PBEsol ΔSCF predicts that hexagonal F3Y [P63/m] has a ΔE_Stokes(Ce³⁺) of 0.74 eV and a depth of the Ce³⁺ 5d level below the conduction band minimum of 1.36 eV.
r²SCAN predicts that rhombohedral CCaF4Y2 [R-3m] has a V/N of 14.2 Å3/atom.
GGA-PBEsol predicts that TiN/2.75 nm HfO2/0.4 nm SiO2 (cap plane: 1 La + 1 Sc, O-plane vacancies: 3, contact-plane vacancies: 4) has a separation work of 7.84 J/m^2.
r2SCAN gives Ge–10% Si alloy grown at 900 °C with Ga and Sb concentrations of 10^20.45 and 10^19.8 cm⁻³ respectively a log10 of the hole concentration in cm⁻³ of 20.34, an acceptor level EA of 0.0116 eV and a log₁₀ of the solute saturation concentration in cm⁻³ of 20.95.
PBEsol predicts that SiC: 4H-SiC with 1 C and 2 N added, structure b2e3a5 has an energy difference ΔE with respect to the starting configuration of -0.26 eV.
r2SCAN+rVV10 predicts that trigonal BaBeHP [P3m1] has a magnetization M of 0.00 μ_B/atom.
r²SCAN gives kotoite (B2Mg3O6) a formation energy per atom of -2.88 eV atom⁻¹.
r²SCAN gives triclinic MgMoO3 [P-1] a V/N of 10.6 Å3/atom.
r2SCAN solubility by mass action in a pair-diffusion simulation predicts that 40-nm-thick silicon with 5×10²⁰ P atoms/cm³ on a wafer with 1×10¹⁸ B atoms/cm³ following heat treatment at 1250 °C for 0.001 s has a surface active concentration C_act of 32.3 10¹⁹ cm⁻³.
r²SCAN predicts that Ni2Ga [C2/m] has a density ρ of 9.12 g/cm³, an E_hull (compound itself excluded from the hull) of 7 meV/atom, an E_coh of 4.37 eV atom⁻¹ and a total density of states (TDOS) at EF of 0.45 per eV per atom.
Experimentally, F3OV (P21/c) has a volume of 13.02 Å³/atom (183 K, diffraction). r2SCAN+rVV10 predicts that monoclinic F3OV [Cc] has a V/N of 11.9 Å3/atom.
PBEsol gives GaSb: GaSb with 2 Si added, and 1 Ga and 2 Sb removed, in charge state −2, structure 774af5 an energy difference ΔE with respect to the starting configuration of -0.09 eV.